Simulation summary

Experiment gives ZnS (P63mc) a C44 of 29 GPa (single crystal, ultrasonic) and a Poisson's ratio of 0.31 (single crystal). Experiment gives ZnS (F-43m) a transverse speed of sound of 2.78 km/s (from the shear modulus and density). Experiment gives ZnS (phase not stated) a Debye temperature of 315 K (calorimetric, limit T to 0 K). Experiment gives ZnS (sphalerite, F-43m) a longitudinal speed of sound of 5.31 km/s (mean value for mineral). wurtzite ZnS [P63mc] was studied in PET-MAD-S 1.6 (machine-learned potential), where its elastic tensor component C44 equals 27.85 GPa, its Poisson's ratio (Hill) equals 0.309, its aggregate compressional wave velocity V_P equals 5.385 km/s, its v_t (polycrystal) equals 2.833 km/s and its Θ_D (elastic) equals 349.7 K.
Within vdW-DF-cx, CsCl-type LuMg is found to have an elastic tensor component C44 of 51.39 GPa and a Poisson's ratio (Hill) of 0.282.
Within SevenNet-l3i5 (machine-learned potential), CrMoCSi [#160] is found to have an elastic tensor component C44 of 44.38 GPa, a Poisson's ratio (Hill) of 0.392, an aggregate compressional wave velocity V_P of 6.276 km/s, a v_t (polycrystal) of 2.644 km/s and a Θ_D (elastic) of 388.6 K.
Experimentally, GdB6 (Pm-3m) has a C44 of 42 GPa (single crystal, 200 K, ultrasonic) and an ordered moment of 6.9 μB (for Gd, neutron diffraction). Within DFT (r2SCAN), gadolinium hexaboride (GdB6) [#221] is found to have an elastic tensor component C44 of 57.49 GPa and a largest single-site spin moment (m_max) of 6.922 μB.
Sc3C2Cl [#164] was studied in SevenNet-0 (machine-learned potential), where its elastic tensor component C44 equals 51.26 GPa, its Poisson's ratio (Hill) equals 0.262, its aggregate compressional wave velocity V_P equals 7.435 km/s, its v_t (polycrystal) equals 4.224 km/s and its Θ_D (elastic) equals 571.6 K.
Within PET-OMat-S (machine-learned potential), Pb2SiGe3 [P3m1] is found to have an elastic tensor component C44 of 21.10 GPa, a Poisson's ratio (Hill) of 0.273, an aggregate compressional wave velocity V_P of 3.447 km/s, a v_t (polycrystal) of 1.927 km/s and a Θ_D (elastic) of 206.9 K.
Within DFT-PBEsol, Na6SbBi [#187] is found to have an elastic tensor component C44 of 8.04 GPa, a Poisson's ratio (Hill) of 0.242, an aggregate compressional wave velocity V_P of 3.266 km/s, a v_t (polycrystal) of 1.906 km/s and a Θ_D (elastic) of 203.5 K.
Within PET-MAD-S 1.6 (machine-learned potential), Au3InGa2C3 [#189] is found to have an elastic tensor component C44 of 24.81 GPa, a Poisson's ratio (Hill) of 0.372, an aggregate compressional wave velocity V_P of 4.041 km/s, a v_t (polycrystal) of 1.823 km/s and a Θ_D (elastic) of 242.6 K.
GaB2P3 [#119] was studied in PET-OMAD-S (machine-learned potential), where its elastic tensor component C44 equals 90.56 GPa, its Poisson's ratio (Hill) equals 0.244, its Vickers hardness H_V from an empirical formula equals 11.87 GPa, its aggregate compressional wave velocity V_P equals 7.993 km/s, its v_t (polycrystal) equals 4.652 km/s and its Θ_D (elastic) equals 637.0 K.
Within optB88-vdW, scandium monoantimonide (ScSb) [#225] (lattice parameters set to ScBi values) is found to have an elastic tensor component C44 of 25.09 GPa.
In the lab, CdTe (F-43m) shows a Poisson's ratio of 0.4. In the lab, CdTe (cubic, F-43m) shows a Debye temperature of 160 K. In the lab, CdTe (zincblende, F-43m) shows a longitudinal speed of sound of 3.4 km/s (300 K) and a transverse speed of sound of 1.7 km/s (300 K). Within MACE-MPA-0 (machine-learned potential), wurtzite CdTe [P63mc] is found to have an elastic tensor component C44 of 9.92 GPa, a Poisson's ratio (Hill) of 0.342, an aggregate compressional wave velocity V_P of 3.002 km/s, a v_t (polycrystal) of 1.472 km/s and a Θ_D (elastic) of 147.9 K.
AgCuSn [#156] was studied in MACE-MPA-0 (machine-learned potential), where its elastic tensor component C44 equals 14.09 GPa, its Poisson's ratio (Hill) equals 0.415, its aggregate compressional wave velocity V_P equals 3.075 km/s, its v_t (polycrystal) equals 1.170 km/s and its Θ_D (elastic) equals 148.0 K.
Hf4ZrC4N [#160] was studied in MACE-MPA-0 (machine-learned potential), where its elastic tensor component C44 equals 197.9 GPa, its Poisson's ratio (Hill) equals 0.218, its aggregate compressional wave velocity V_P equals 6.831 km/s, its v_t (polycrystal) equals 4.101 km/s and its Θ_D (elastic) equals 582.3 K.
Within PET-MAD-S 1.6 (machine-learned potential), Al2AsSb [#156] is found to have an elastic tensor component C44 of 26.77 GPa.
Within PET-OMat-S (machine-learned potential), HgCdSe2 [#156] (lattice parameters set to HgZnSe2 values) is found to have an elastic tensor component C44 of 8.98 GPa, a Poisson's ratio (Hill) of 0.440, an aggregate compressional wave velocity V_P of 3.421 km/s, a v_t (polycrystal) of 1.119 km/s and a Θ_D (elastic) of 126.3 K.
SrHfC3N6 [R3] was studied in PET-OMAD-S (machine-learned potential), where its elastic tensor component C44 equals 23.73 GPa, its Poisson's ratio (Hill) equals 0.274, its aggregate compressional wave velocity V_P equals 4.101 km/s, its v_t (polycrystal) equals 2.288 km/s and its Θ_D (elastic) equals 301.4 K.
Within GFN1-xTB (tight binding), SiGe [#166] is found to have an elastic tensor component C44 of 35.96 GPa.
Within PET-MAD-S 1.6 (machine-learned potential), Ag4AsCl [#166] is found to have an elastic tensor component C44 of 0.82 GPa.
Within RPBE, NiTi2 [#225] is found to have an elastic tensor component C44 of 7.08 GPa, a Poisson's ratio (Hill) of 0.450, an aggregate compressional wave velocity V_P of 5.213 km/s, a v_t (polycrystal) of 1.579 km/s and a Θ_D (elastic) of 207.8 K.
Within MACE-MPA-0 (machine-learned potential), Ni3Pd [#187] is found to have an elastic tensor component C44 of 65.35 GPa, a Poisson's ratio (Hill) of 0.326, an aggregate compressional wave velocity V_P of 5.561 km/s, a v_t (polycrystal) of 2.826 km/s and a Θ_D (elastic) of 409.3 K.
When Ru (A3, P63/mmc) is measured, the Debye temperature is 580 K. When Ru (P63/mmc) is measured, the transverse speed of sound is 3.93 km/s (single crystal, 295 K). When Ru (hcp, P63/mmc) is measured, the Poisson's ratio is 0.25 and the longitudinal speed of sound is 6530 m/s (293 K). Within DFT-PBE, fcc elemental ruthenium is found to have an elastic tensor component C44 of 252.0 GPa, a Poisson's ratio (Hill) of 0.246, an aggregate compressional wave velocity V_P of 6.785 km/s, a v_t (polycrystal) of 3.940 km/s and a Θ_D (elastic) of 542.3 K.
Within SevenNet-0 (machine-learned potential), MgCd2ZnS4 [#160] is found to have an elastic tensor component C44 of 16.68 GPa, a Poisson's ratio (Hill) of 0.345, an aggregate compressional wave velocity V_P of 4.609 km/s, a v_t (polycrystal) of 2.243 km/s and a Θ_D (elastic) of 260.7 K.
As measured, unstrained AlAs (F-43m) has a longitudinal speed of sound of 5.7 km/s (approximate, derived from GaAs/AlAs superlattice line frequencies with elastic model, along growth axis, Raman folded acoustic phonons) and a Debye temperature of 416 K (single crystal). As measured, unstrained AlAs (zincblende, F-43m) has a Poisson's ratio of 0.26. Within PET-MAD-S 1.6+D3(BJ) (machine-learned potential), wurtzite aluminium arsenide [#186] (lattice parameters set to GaAs values) is found to have an elastic tensor component C44 of 31.79 GPa, a Poisson's ratio (Hill) of 0.269, an aggregate compressional wave velocity V_P of 5.804 km/s, a v_t (polycrystal) of 3.264 km/s and a Θ_D (elastic) of 383.2 K.
In the lab, MoC (hexagonal) shows a Poisson's ratio of 0.204. In the lab, MoC (phase not stated) shows a Debye temperature of 620 K. cubic molybdenum monocarbide [#225] was studied in DFT-PBE, where its elastic tensor component C44 equals 118.4 GPa, its Poisson's ratio (Hill) equals 0.293, its aggregate compressional wave velocity V_P equals 7.975 km/s, its v_t (polycrystal) equals 4.312 km/s and its Θ_D (elastic) equals 656.7 K.